Calculated properties

Crystal & Space group & System & Method & Remark & Result & measured \\
\hline
β-GaLiO$_2$ & - & ε$_{biax}$ = -1% in the (010) plane & PET-OMat-S (machine-learned potential) & - & energy relative to the unstrained cell 1.110 meV/atom; mean in-plane stress, positive in tension -1.599 GPa & - \\
TiSeTe & - & sheet & r²SCAN & doubtful & electron affinity 5.20 eV & - \\
ScGe$_2$BiSe$_5$ & P3m1 & - & rev-vdW-DF2 & - & volume 25.1 Å³ per atom & - \\
Be & P63/mmc & at 12 GPa & PBEsol & - & volume 7.2 Å³ per atom & Be (P63/mmc) at ambient pressure: volume = 8.11 Å³/atom (diffraction) \\
Sn$_4$InPdY$_2$ & P4/mmm & +3% strain applied along the [110] axis & PBE & - & density of states within about 0.2 eV of the Fermi level 0.520 states/eV per atom; energy relative to the unstrained cell 3.654 meV/atom; uniaxial stress, positive in tension 1.561 GPa & - \\
InBi & Pmmn & -1% biaxial strain in the (001) plane & PET-OMAD-S (machine-learned potential) & - & lowest optical phonon at the zone centre (negative if imaginary) 16.73 cm⁻¹ & - \\
Ag$_8$LuCsSb$_4$ & C2/m & - & PBE & - & volume 24.1 Å³ per atom & - \\
Ti4GeSi7 & C2 & +2.4% uniaxial strain along [001] & r²SCAN & - & density of states within about 0.4 eV of the Fermi level 0.363 states/eV per atom & - \\
ZrNbN$_2$ & P3m1 & +0.75% shear deformation between [0001] and [1$\bar{1}$00] & PBEsol & - & density of states within about 0.2 eV of the Fermi level 0.707 states/eV per atom; mean Fermi velocity 2.891 10⁵ m/s; energy relative to the unstrained cell 0.090 meV/atom; shear stress 0.288 GPa & - \\
Al$_4$AgPd & R$\bar{3}$m & at 7.5 GPa & PBE & - & density of states within about 0.2 eV of the Fermi level 0.332 states/eV per atom & - \\
Pb4SSe3 & I4/mmm & - & r²SCAN & - & electron effective mass 0.17 electron masses & - \\
Zn$_5$Mg$_3$O$_8$ & Pm & -1% strain applied along the [001] axis & PW91 & - & hole mass (harmonic mean over directions) 0.763 m_e & - \\